{"formula": "(100) Ruddlesden–Popper KLaTiO₄ surface", "case": "5.7 Å slab", "xc": "HSE06", "calculated smallest direct gap [eV]": 4.036, "observed": "bulk KLaTiO4 (P4/nmm): band gap = 4.09 eV (powder)"}
{"formula": "(112̄0) Al1 In1 P1 Sb1 surface", "sg": "P3m1", "case": "6.5 Å slab", "xc": "r2SCAN", "ionization potential [eV]": 5.35}
{"formula": "Al3 P2 Sb1", "sg": "Cc", "xc": "PBE", "remark": "doubtful", "mean electronic relative permittivity": 9.721, "long-wavelength refractive index (mean over directions)": 3.118}
{"formula": "ZrSe2", "sg": "P21/c", "xc": "PBEsol", "volume [Å³/atom]": 22.7}
{"formula": "Sr2MnO4", "sg": "I4/mmm", "case": "neutral O interstitial, 28-atom cell", "xc": "TPSS", "net spin moment of the cell [μB]": 0.001, "largest spin moment on one atom [μB]": 2.519}
{"formula": "Au2 Sc1", "case": "(001) slab, thickness ≈ 13 Å", "xc": "PBE", "lattice constant a [Å]": 3.572, "mean distance to the nearest neighbour [Å]": 2.904, "height between the outermost atoms [Å]": 11.70}
{"formula": "L12 VPt₃", "xc": "PET-OMat-S (machine-learned potential)", "volume [Å³/atom]": 15.0, "observed": "volume = 14.59 Å³/atom (diffraction)"}
{"formula": "Cu", "case": "neutral C at an interstitial site, relative to the pure elements, supercell of 27 atoms", "xc": "PET-OMat-S (machine-learned potential)", "formation energy [eV]": 2.51}
{"formula": "Cd1 Cl2 Hg1 S4 Sb2", "sg": "Pmn2₁", "xc": "PBEsol+D3", "remark": "doubtful: it includes the strain energy of another functional's geometry", "energy of mixing from CdSbS2Cl and HgSbS2Cl in the Pnma structure [meV/atom]": -3.677}
{"formula": "Ni3 Pt1 Si4", "sg": "Pm", "xc": "r2SCAN", "lattice constant a [Å]": 5.219, "lattice constant b [Å]": 3.417, "lattice constant c [Å]": 5.707}
{"formula": "(112̄0) NiAs-type CrSb surface", "case": "6.0 Å slab", "xc": "PBE", "calculated band gap [eV]": 0.00, "observed": "bulk CrSb (P63/mmc): band gap = 0 eV (metallic, no gap)"}
{"formula": "S1 Se2 Te1 Zn4", "sg": "P4̄2m", "xc": "SevenNet-l3i5 (machine-learned potential)", "bulk modulus [GPa]": 56}
{"formula": "α-Bi₂Te₃", "case": "nanosheet, 1L", "xc": "r2SCAN+D3(BJ)", "electron affinity [eV]": 4.31, "observed": "Bi2Te3 (R-3m): electron affinity = 5.2 eV"}
{"formula": "NiCuAl2", "sg": "P4/mmm", "xc": "PBEsol", "remark": "doubtful: it includes the strain energy of another functional's geometry", "formation energy [eV/atom]": -0.46}
{"formula": "FeCoSi4", "sg": "R-3m", "case": "(11-20) surface, 3.8 Å film", "xc": "PBE", "remark": "doubtful", "work function [eV]": 4.75}
{"formula": "chalcopyrite ZnGeP2", "sg": "I-42d", "case": "neutral P vacancy, 32-atom cell", "xc": "PBE+D3(BJ)", "remark": "doubtful: the moment doesn't fit the electron count, so bands are partly filled on this k-mesh", "net spin moment of the cell [μB]": 0.743, "largest spin moment on one atom [μB]": 0.078}
{"formula": "Ga1 Sb3 Se4 Te2", "case": "Br-for-Se substitution (site 1 of 4) in a sheet, sublattice concentration 1/8", "xc": "PBE+D3(BJ)", "remark": "doubtful", "net spin moment of the cell [μB]": 0.006, "largest spin moment on one atom [μB]": 0.001}
{"formula": "Sn2Ge2SSe3", "sg": "Pm", "case": "neutral Se vacancy (site 3 of 6), 32-atom cell", "xc": "HSE06", "calculated widest gap near the Fermi level [eV]": 0.465, "calculated gap between filled and empty levels [eV]": 0.465}
{"formula": "(010) Pb3 S5 Sn2 surface", "sg": "C2/m", "case": "5.8 Å slab", "xc": "PBE0@PBE", "calculated smallest direct gap [eV]": 2.987}
{"formula": "half-Heusler ScAuSn", "sg": "F4̄3m", "case": "Sb-for-Sn substitution, sublattice concentration 1/8", "xc": "PBE", "remark": "doubtful: it includes the strain energy of another functional's geometry", "substitution energy [eV]": 0.36}
{"formula": "Bi1 Sb1 Te3", "sg": "R3m", "xc": "r2SCAN+D4", "remark": "doubtful: the gap is so narrow that the bands may be inverted", "electron effective mass [m_e]": 0.10}
{"formula": "Y2C electride", "sg": "R-3m", "case": "(11-20) surface, 3.6 Å film", "xc": "PBE", "mean distance to the nearest neighbour [Å]": 2.228, "distance between the film's outermost nuclei [Å]": 1.925, "shortest distance between two atoms [Å]": 2.228}
{"formula": "La3 O6 Ti1", "sg": "P6̄2m", "xc": "PBEsol", "volume [Å³/atom]": 19.8}
{"formula": "GaAl5As6", "sg": "Pmm2", "case": "neutral As vacancy (site 2 of 4), 24-atom cell, from the pure elements", "xc": "PBEsol", "formation energy [eV]": 3.61}